First-principles data

Q: What does optB86b-vdW give for the (11-20) face of intermetallic Pt2SnBi (P-6m2) (4.2-Å-thick slab)?
A: The calculated band gap is 0.0 eV.

Q: What does rVV10 give for Hf2TiSnS8 (hafnium titanium tin sulfide) (C2/m)?
A: The calculated band gap is 0.3 eV.

Task: estimate the HSE03 result for Cu3Sc2AlSiSe8 (P-4).
Answer: calculated band gap 2.1 eV

Task: estimate the BEEF-vdW result for a (001)-oriented film of intermetallic Ti2TaNb8 (≈12-Å-thick layer with the outermost Nb substituted by Zr, indices in the ordered crystal's lattice basis).
Answer: calculated band gap 0.0 eV

Task: estimate the HSE06 result for intermetallic Ca2Pt2Sn (Immm).
Answer: calculated band gap 0.0 eV

Task: estimate the HSE06 result for CsRbBi2S4 (cesium rubidium bismuth sulfide) (C2).
Answer: calculated band gap 2.6 eV

Task: estimate the HSE06 result for the (100) face of potassium tin tribromide (Cmcm) (8.6-Å-thick slab).
Answer: calculated band gap 2.9 eV

Q: What does MS0 give for InSbO3 (R-3)?
A: The calculated band gap is 3.4 eV.

Task: estimate the HSE12s result for a (10-10)-oriented film of intermetallic Sc3Ga (~11 Å thick, outermost Sc replaced by Ti).
Answer: calculated band gap 0.0 eV

Q: What does r2SCAN give for intermetallic Sr2Zn2InGa5 (C2)?
A: The calculated band gap is 0.0 eV.

Q: What does HISS give for the (110) face of strontium orthostannate (Cmce) (13.0-Å-thick slab)?
A: The calculated band gap is 4.8 eV.
In experiments on bulk Sr2SnO4 (Cmce), the optical gap is 4.6 eV (roughly, at an unstated temperature, by optical absorption).

Q: What does HSE06 give for a (010)-oriented film of Hf5TaC6 (hafnium tantalum carbide) (t_film ≈ 15 Å, surface ∥ parent {110}_cubic, outermost C → Ge)?
A: The calculated band gap is 0.0 eV.

Q: What does r2SCAN give for MgBeZnTe3 (magnesium beryllium zinc telluride) (P3m1)?
A: The calculated band gap is 2.4 eV.

Task: estimate the HSE06@PBE result for the (100) face of In3Ga2P5 (indium gallium phosphide) (C2) (18.0-Å-thick slab).
Answer: calculated band gap 1.8 eV

Q: What does HSE06 give for the (11-20) surface of Zr4InSiC2 (P-6m2) (8.3 Å film)?
A: The calculated band gap is 0.0 eV.

Q: What does WC give for PbGe3STe2Se (Cm)?
A: The calculated band gap is 0.4 eV.

Q: What does PBEsol give for intermetallic Rh2Ni3 (Immm)?
A: The calculated band gap is 0.0 eV.

Q: What does HSE06 give for InSnSe3 (indium tin selenide) (P-1)?
A: The calculated band gap is 0.0 eV.

Q: What does rVV10 give for the (100) face of intermetallic NbMo (P4/nmm) (9.0-Å-thick slab)?
A: The calculated band gap is 0.0 eV.

Q: What does HSE06 give for intermetallic CuAg6Pd5Sn4 (Fmm2)?
A: The calculated band gap is 0.0 eV.

Task: estimate the PBEsol result for Mn4Co2SiGe (P-4m2).
Answer: calculated band gap 0.0 eV

Task: estimate the PBEsol result for intermetallic Hf2Mn3Fe (P63/mmc).
Answer: calculated band gap 0.0 eV

Q: What does r2SCAN give for the (11-20) face of CdZn3Se3Te (P3m1) (6.2-Å-thick slab)?
A: The calculated band gap is 2.4 eV.

Task: estimate the r2SCAN result for the (10-10) face of yttrium monoxide (R-3m) (10.3-Å-thick slab).
Answer: calculated band gap 0.0 eV

Q: What does HSE03+SOC give for the (010) face of CsRbIn2O2 (cesium rubidium indium oxide) (Cm) (5.3-Å-thick slab) (remark: doubtful: the cells may differ in a second way, such as a distortion that only some of them made, so their differences needn't come from the stated change)?
A: The calculated band gap is 1.0 eV.

Task: estimate the HISS result for BiSF (P63mc).
Answer: calculated band gap 2.6 eV

Q: What does HLE17 give for a (001) film of ScAlN2 (about 8 Å thick ({100} on the underlying cubic axes), with Ga for the outermost Sc)?
A: The calculated band gap is 1.0 eV.

Task: estimate the HSE06 result for Ir3Co4Pt (P4mm).
Answer: calculated band gap 0.0 eV

Task: estimate the HSE12s+SOC result for intermetallic LaPdGaAl2 (Imm2).
Answer: calculated band gap 0.0 eV

Q: What does r2SCAN give for the (11-20) face of TiMoC (titanium molybdenum carbide) (R3m) (6.0-Å-thick slab)?
A: The calculated band gap is 0.0 eV.

Task: estimate the HSE06 result for the (010) surface of Y6ZnSe5 (C2/m) (18.2 Å film).
Answer: calculated band gap 0.0 eV

Task: estimate the r2SCAN+rVV10 result for the (100) face of anatase-type TaNO (7.8-Å-thick slab).
Answer: calculated band gap 2.3 eV
As measured, bulk TaNO (P21/c) has a band gap of 2.4 eV (powder, diffuse reflectance).